Benchmark for CH4MoN2O4 (P2/c)

Volume. Calculations give 9.87 Å³/atom with r²SCAN+rVV10. Experiment gives 10.04 Å³/atom (100 K, diffraction).